Zr₅Ru (Cmmm) by HSE06 → min. optical phonon freq. at Γ (imag. as negative) 57.19 1/cm
Bi₂O₂Te (bismuth oxytelluride) (I4/mmm), +1.6% biaxial strain in the (001) plane, other dimensions held by LDA → D(E) averaged from about 0.2 eV below to about 0.2 eV above E_F 0.074 states/eV per atom
AgScZr2 (Pmm2) by HSE06 → calculated band gap 0.0 eV
Cu₂Al₃ (P-3m1), +2% uniaxial strain along [11-20] by HSE06 → calculated band gap 0.0 eV
AgRhSe₂ (R3m) by PBEsol → elastic tensor component C44 -13.29 GPa
GaAl₂BAs₄ (P3m1), on the lattice of GaAl2BP4 by PET-OMAD-S (machine-learned potential) → min. optical phonon freq. at Γ (imag. as negative) 20.69 1/cm
Sr₂RuHgO₆ (C2/m), on the lattice of Sr2RuZnO6 by PBEsol+DMFT → largest long-lived d-shell local moment in the paramagnetic state 1.743 μ_B, largest instantaneous d-shell magnetic moment 2.260 μ_B
zinc-blende gallium nitride, +0.75% uniaxial strain along [111] by revPBE0 → calculated lowest direct bandgap 3.669 eV; vs experiment: unstrained GaN (zincblende, F-43m): band gap 3.3 eV (0 K)
NiPtAg₂O₄ (P2/m) by PBEsol → min. optical phonon freq. at Γ (imag. as negative) 13.24 1/cm
Ba₂OsBiO₆ (R-3), +1.5% uniaxial strain along [1-100], other dimensions held by r2SCAN (remark: not the ground state; without LO-TO splitting) → highest-frequency Γ mode without LO–TO splitting 719 1/cm
TaWMo₂N₄ (P-3m1), at 12 GPa by r²SCAN-L → D(E) averaged from about 0.2 eV below to about 0.2 eV above E_F 0.329 states/eV per atom
Y₄AgAl₃ (I4/mmm) by PBEsol (remark: without LO-TO splitting) → highest-frequency Γ mode without LO–TO splitting 266 1/cm
Ni3N (P6322), +1.2% biaxial strain in the (10-10) plane by PET-OMAD-S (machine-learned potential) (remark: without LO-TO splitting) → highest-frequency Γ mode without LO–TO splitting 628 1/cm
ordered Sn₀.₂₅Ge₀.₇₅ (P-4m2) by TPSS → D(E) averaged from about 0.2 eV below to about 0.2 eV above E_F 0.063 states/eV per atom
Al₃BAs₄ (R3m) by MACE-MPA-0 (machine-learned potential) → volume per atom 21 A^3/atom
ZnAlSbTe (R3m), -2% uniaxial strain along [1-100] by r2SCAN → volume per atom 29 A^3/atom
ordered Mg₀.₂₅Zn₀.₇₅Te (Pm) by PBEsol (remark: without LO-TO splitting) → highest-frequency Γ mode without LO–TO splitting 269 1/cm
Cd₂ZnSeTe₂ (I-4m2), +2.4% shear strain between [001] and [100] by PBEsol → min. optical phonon freq. at Γ (imag. as negative) 37.54 1/cm
Ni₄SnSiO₈ (F-43m) by r²SCAN+rVV10 → directionally averaged hole effective mass (harmonic mean) 1.755 m0, maximum local spin moment 1.668 μ_B, mixing energy relative to Ni₂SiO₄ and Ni₂SnO₄ in the Fd-3m structure 22.08 meV per atom
Mg₂SiO₄ (magnesium orthosilicate) (P-3m1), +2.4% uniaxial strain along [11-20] by PBEsol → strain energy 2.349 meV per atom, uniaxial stress (tension positive) 2.927 GPa
Mg₃HgSe₂Te₂ (P3m1) by r2SCAN → volume per atom 30 A^3/atom
Pb₃O₄ (lead(II,IV) oxide) (Pbam), +0.75% biaxial strain in the (100) plane by PET-OMat-S (machine-learned potential) → volume per atom 18 A^3/atom; vs experiment: unstrained Pb3O4 (P42/mbc): volume 18.20 Å³/atom (293 K, diffraction)
Tl₂ZrF₆ (P-3m1), +3% biaxial strain in the (0001) plane, other dimensions held by r2SCAN → min. optical phonon freq. at Γ (imag. as negative) -28.18 1/cm, average ε_∞ 2.801, long-wavelength refractive index n_∞ averaged over polarisation directions 1.674, linear birefringence (e-ray index minus o-ray index) -0.038
ScAlB4 (Pmmm) by r2SCAN → polycrystalline P-wave velocity 10.75 km s⁻¹, transverse acoustic velocity v_T in polycrystalline form 6.578 km s⁻¹, θ_D from the mean sound velocity 1032 K